{"compound": "TiWN", "space_group": "P3m1", "system": "in the unit cell of TiWC", "method": "r²SCAN", "resistivity from phonons at 300 K (in the basal plane) [μΩ cm]": 23.11, "resistivity from phonons at 300 K (along c) [μΩ cm]": 17.98, "electron-phonon coupling constant λ": 0.554, "electrons' mean free path at 300 K [nm]": 4.862}
{"compound": "δ′-NbN", "space_group": "P6_3/mmc", "system": "+2% biaxial strain parallel to (0001)", "method": "r²SCAN", "resistivity from phonons at 300 K (in the basal plane) [μΩ cm]": 20.79, "resistivity from phonons at 300 K (along c) [μΩ cm]": 16.19, "electron-phonon coupling constant λ": 0.213, "electrons' mean free path at 300 K [nm]": 13.32, "experiment": "unstrained NbN (Fm-3m): electron–phonon coupling constant = 0.906 (by McMillan's formula); unstrained NbN (fcc, Fm-3m): resistivity = 78 μΩ cm"}